Simulation summary

formula, space group, functional, calculated band gap [eV], expt.
half-Heusler ZrPdSn, -, DD-r²SCANH with spin-orbit coupling, 0.7, -
monoclinic Na₂ZnSi₂O₆, C2/c, HSE06 hybrid DFT, 5.5, -
tetragonal Al₂GeTe, I-42d, DD-RSH-CAM with spin-orbit coupling, 1.5, -
alpha-Zr₂O(PO₄)₂, -, DD-r²SCANH with spin-orbit coupling, 7.8, -
Fe3Ir4, I4/mmm, r2SCAN meta-GGA, 0.0, -
lanarkite-type Pb₂MoO₅, -, DD-RSH-CAM with spin-orbit coupling, 4.6, "band gap 4.25 eV (single crystal, optical absorption edge)"
orthorhombic AsPO₅, P2₁2₁2₁, DD-r²SCANH with spin-orbit coupling, 6.5, -
orthorhombic Ba₃Ga₂Sb₄, Pnma, HSEsol, 0.4, -